1. Cs2NbI6 (Fm-3m): PET-OMAD-S (machine-learned potential) modulus of rigidity (Hill average) 7.06 GPa, E_Hill 17.68 GPa, stiffness matrix element C11 17.96 GPa, stiffness matrix element C12 8.83 GPa, stiffness matrix element C44 9.46 GPa, Poisson's ratio νH in the Hill approximation 0.252
2. ZnV2Se4 (C2/m): BEEF-vdW near-Fermi-level density of states (DOS, window half-width ≈ 0.2 eV) 0.518 states/eV per atom
3. Pb3CdSe2Te2 (R-3m): HSE calculated direct band gap 1.201 eV
4. gamma-molybdenum monocarbide: GGA-PBEsol stiffness matrix element C13 179.3 GPa, stiffness matrix element C33 895.9 GPa, stiffness matrix element C44 275.3 GPa, Poisson's ratio νH in the Hill approximation 0.221, longitudinal wave speed cL in a polycrystal 8.995 km/s, speed of sound (shear waves, polycrystal) 5.380 km/s; vs expt.: MoC (hexagonal): Poisson's ratio = 0.204
5. RbMg4Sb3 (P4/mmm), -1% uniaxial strain along [001]: GGA-PBEsol volume 30.2 Å3/atom
6. V4NO (I4_1md), on the lattice of Ti4NO: vdW-DF2 near-Fermi-level density of states (DOS, window half-width ≈ 0.4 eV) 1.175 states/eV per atom
7. YAl6BN8 (P3m1): HSE calculated electronic band gap 3.80 eV
8. FePt3 (I4/mmm): DFT-LDA orbital magnetic moment of the most magnetic element 0.093 μB
9. COS (R3m), at 2 GPa: r²SCAN+D3(BJ) lowest Γ-point phonon frequency excluding acoustic modes (imaginary reported as negative) 144.1 cm⁻¹
10. MnP-type vanadium(II) sulfide: PBEsol+DMFT max. long-lived d moment (PM state) 0.461 μB, largest instantaneous d-electron local moment 1.905 μB, ratio of the quasiparticle effective mass to the band mass 1.547
11. Rh2Pt2Ni3Al7 (P4/mmm): DFT-LDA (remark: doubtful: it includes the strain energy of another functional's geometry) E_form -0.88 eV atom⁻¹
12. SbTeSe4 (C2/c): optPBE-vdW (remark: doubtful: it includes the strain energy of another functional's geometry) ΔE vs. P2/m order 0.566 meV atom⁻¹
13. S (I4/mmm): rVV10 volume 23.1 Å3/atom; vs expt.: S (Fddd): volume = 25.32 Å³/atom (diffraction)
14. Pd8Ga2Bi (C2/m): GGA-PBEsol volume 15.4 Å3/atom
15. Mg3STe2 (Imm2): HSE calculated electronic band gap 2.84 eV
16. Hf3Nb2C3N2 (I4/mmm): SevenNet-0 (machine-learned potential) volume 11.8 Å3/atom